Calculated properties

compound & symmetry & method & remark & result & measured \\
\hline
Lu3 O4 S3 Sc1 & Amm2 & HSE06 & - & theoretical VBM–CBM gap 3.00 eV & - \\
Mn-Co-In compound MnCo2In & Fm-3m & LDA & - & volume per atom 12.3 A^3/atom & - \\
HfZrNb2Ge2 & I4mm & r2SCAN & - & volume per atom 18.4 A^3/atom & - \\
V6SnSb & Pm-3 & optB86b-vdW & - & average DOS within approximately ±0.2 eV of the Fermi level 1.222 states/eV per atom & - \\
BaCaTiSe4 (barium calcium titanium selenide) & P4/nbm & r2SCAN & doubtful & directionally averaged hole effective mass (harmonic mean) 3.585 m₀ & - \\
Ge1 Li2 S3 & Imm2 & BLYP & - & formation enthalpy -0.97 eV/atom & - \\
nitratine (NaNO3) & - & MACE-MPA-0 (machine-learned potential) & - & volume per atom 13.3 A^3/atom & volume = 12.69 Å³/atom (diffraction) \\
Ge2 Sb1 Sc1 Se5 & Cm & PBEsol & - & directionally averaged hole effective mass (harmonic mean) 0.134 m₀; modulus of rigidity (Hill average) 24.71 GPa; isotropic Young's modulus in the Voigt–Reuss–Hill (VRH) scheme 63.03 GPa; Poisson's ratio from the Hill-averaged bulk and shear moduli 0.275; aggregate compressional wave velocity VP 3.841 km/s & - \\
Ti-W-Au compound Ti2WAu & Ama2 & HSE06 & - & theoretical VBM–CBM gap 0.00 eV & - \\
As1 Ge5 Ta3 & C2 & r2SCAN & - & formation enthalpy -0.18 eV/atom & - \\
chalcopyrite CuAlSe2 & - & HSE06 & - & volume per atom 21.9 A^3/atom & volume = 21.54 Å³/atom (diffraction) \\
K2HfRuO6 & Fm-3m & r2SCAN & - & spin polarisation in the vicinity of the Fermi level 90.07 %; largest atomic spin magnetic moment 1.355 μ_B & - \\